Simulation summary

IrO2 (P42/mnm) by r2SCAN meta-GGA => volume 10.6 Å³ per atom [experimental value: volume 10.68 Å³/atom (diffraction)]
Co2Ni6Rh (C2/m) by r2SCAN meta-GGA => states at the Fermi level per eV per atom of its element (Co 3d) 1.02, states at the Fermi level per eV per atom of its element (Ni 3d) 0.82, states at the Fermi level per eV per atom of its element (Rh 4d) 0.70
Rb2MnInI6 (P-1) by r²SCAN+U+rVV10 => nearest neighbours (Mn–I) 2.81 Å, nearest neighbours (In–I) 3.00 Å, nearest neighbours (Rb–I) 3.70 Å
K2HgPt(CN)6·2H2O (P21/c) by r²SCAN+rVV10 => electrons per atom (filled shells, C 2p) 2.6, band centre from the valence band top (filled shells, C 2p) -2.99 eV, electrons per atom (filled shells, O 2p) 5.0, band centre from the valence band top (filled shells, O 2p) -2.98 eV, electrons per atom (filled shells, N 2p) 3.6, band centre from the valence band top (filled shells, N 2p) -2.26 eV
HfZrTiNi2Pd2As4 (Pm) by r2SCAN meta-GGA (remark: metallic, and in good metals electrons carry most of the heat) => bulk over shear modulus 2.25, longitudinal sound speed 5.11 km/s, transverse sound speed 2.70 km/s, mean sound speed 3.01 km/s, Debye temperature 353 K, minimum lattice thermal conductivity 0.90 W/(m K)
β-HgB4O7 by r2SCAN meta-GGA => electron density of states mass 0.72 m_e, effective density of conduction states at 300 K 1.5e+19 per cm³, distance to the next conduction band 0.40 eV, hole mass 3.7 m_e, hole density of states mass 7.6 m_e, effective density of valence states at 300 K 5.3e+20 per cm³
Ca2Ir3ZnSi4 (P-4m2) by r2SCAN meta-GGA => interband ε2 (3 eV) 8.7, interband ε2 (5 eV) 6.3
Ca2MgNiGa6 (P-3m1) by r2SCAN meta-GGA => plasma frequency 4.64 eV, rms Fermi velocity 6.68 ×10⁵ m/s, resistivity times mean free path 15.9 ×10⁻¹⁶ Ω m², lowest plasma frequency 3.94 eV, highest plasma frequency 4.96 eV, resistivity times mean free path along best axis 14.5 ×10⁻¹⁶ Ω m²